BeGeHgTe4 [I-4] by SevenNet-0 (machine-learned potential) (remark: without LO-TO splitting) -> top zone-centre optical mode 410 cm⁻¹
V2TaNbC4 [Pmm2] by DFT (PBEsol) (remark: without LO-TO splitting) -> top zone-centre optical mode 688 cm⁻¹
CsMgAgSe2 [Cmme], on the lattice of CsMgAgS2 by r2SCAN meta-GGA (remark: without LO-TO splitting) -> top zone-centre optical mode 366 cm⁻¹
InAl6P6As [R3m] by revPBE0 (remark: without LO-TO splitting) -> top zone-centre optical mode 487 cm⁻¹
Ti2WNi [P4/mmm] by r2SCAN meta-GGA (remark: without LO-TO splitting) -> top zone-centre optical mode 303 cm⁻¹
Ag2AlNa2 [Immm] by DFT (PBEsol) (remark: without LO-TO splitting) -> top zone-centre optical mode 305 cm⁻¹
WZ AlAs by r2SCAN meta-GGA (remark: without LO-TO splitting) -> top zone-centre optical mode 365 cm⁻¹ [expt.: AlAs (zinc blende, F-43m): highest zone-centre phonon = 363 cm⁻¹ (Raman)]
MoTa4Ti [C2/m], uniaxial [100] strain of -0.75% by DFT (PBEsol) (remark: without LO-TO splitting) -> top zone-centre optical mode 239 cm⁻¹
LiO8 [Cm], pressurized to 6 GPa by PET-OMAD-S (machine-learned potential) (remark: without LO-TO splitting) -> top zone-centre optical mode 1523 cm⁻¹
MnPbAl2 [I4/mmm] by HISS (remark: without LO-TO splitting) -> top zone-centre optical mode 203 cm⁻¹
AsRhTi [P-62m] by PET-OMat-S (machine-learned potential) (remark: without LO-TO splitting) -> top zone-centre optical mode 270 cm⁻¹
ordered In0.5Ga0.5N [R3m] by PET-OMat-S (machine-learned potential) (remark: without LO-TO splitting) -> top zone-centre optical mode 650 cm⁻¹
In2N5Sc2Y [Imm2] by DFT (PBEsol) (remark: without LO-TO splitting) -> top zone-centre optical mode 594 cm⁻¹
BiBr6Li2Na [R-3] by PET-OMat-S (machine-learned potential) (remark: without LO-TO splitting) -> top zone-centre optical mode 242 cm⁻¹
CuBC4N4 [P-43m], -2.4% biaxial strain in the (001) plane by DFT (PBEsol) (remark: without LO-TO splitting) -> top zone-centre optical mode 2270 cm⁻¹
Ga2AlBP4 [R3m], -0.75% biaxial strain in the (11-20) plane by DFT (PBEsol) (remark: without LO-TO splitting) -> top zone-centre optical mode 727 cm⁻¹
Cu2Rh [P-3m1] by HSE06 hybrid DFT (remark: without LO-TO splitting) -> top zone-centre optical mode 235 cm⁻¹
PdPtTa2 [Cmmm], under biaxial strain of +1.5% in the (001) plane by BEEF-vdW (remark: without LO-TO splitting) -> top zone-centre optical mode 180 cm⁻¹
Al2Ru3W [P4/mmm], under biaxial strain of -1% in the (100) plane by HISS (remark: without LO-TO splitting) -> top zone-centre optical mode 421 cm⁻¹
C2InNb4Zn [P-6m2] by MACE-MPA-0 (machine-learned potential) (remark: without LO-TO splitting) -> top zone-centre optical mode 511 cm⁻¹
Al3As2P [I-4m2], under biaxial strain of +0.8% in the (110) plane by PET-OMat-S+D3(BJ) (machine-learned potential) (remark: without LO-TO splitting) -> top zone-centre optical mode 431 cm⁻¹
Pb5Rh4Sn3 [P-43m], uniaxial [110] strain of -1.2% by SevenNet-l3i5 (machine-learned potential) (remark: without LO-TO splitting) -> top zone-centre optical mode 126 cm⁻¹
Ag5Al [P4/mmm] by r2SCAN meta-GGA (remark: without LO-TO splitting) -> top zone-centre optical mode 243 cm⁻¹
ordered In0.75Ga0.25Se [R3m], under biaxial strain of +3% in the (0001) plane by rVV10 (remark: without LO-TO splitting) -> top zone-centre optical mode 228 cm⁻¹
Ba3O9SrTa2 [P-3m1], under biaxial strain of +2% in the (0001) plane, other dimensions fixed by r2SCAN meta-GGA (remark: without LO-TO splitting) -> top zone-centre optical mode 813 cm⁻¹
Au2Si2Y [I4/mmm] by HSE06 hybrid DFT (remark: without LO-TO splitting) -> top zone-centre optical mode 498 cm⁻¹
Al2S4Sr [I422] by MACE-MPA-0+D3(BJ) (machine-learned potential) (remark: without LO-TO splitting) -> top zone-centre optical mode 510 cm⁻¹
Pd4S [P-421c], uniaxial [110] strain of +1% by SevenNet-l3i5 (machine-learned potential) (remark: without LO-TO splitting) -> top zone-centre optical mode 261 cm⁻¹
MgHgZn2Se4 [P-4m2], -4.5% biaxial strain in the (001) plane by DFT (PBEsol) (remark: without LO-TO splitting) -> top zone-centre optical mode 340 cm⁻¹
Cu2HgS2Se2Si [Fmm2] by DFT (PBEsol) (remark: without LO-TO splitting) -> top zone-centre optical mode 458 cm⁻¹
Al3Ga2InP6 [P-4m2] by r2SCAN meta-GGA (remark: without LO-TO splitting) -> top zone-centre optical mode 468 cm⁻¹
SSn [I41md] by DFT (PBEsol) (remark: without LO-TO splitting) -> top zone-centre optical mode 186 cm⁻¹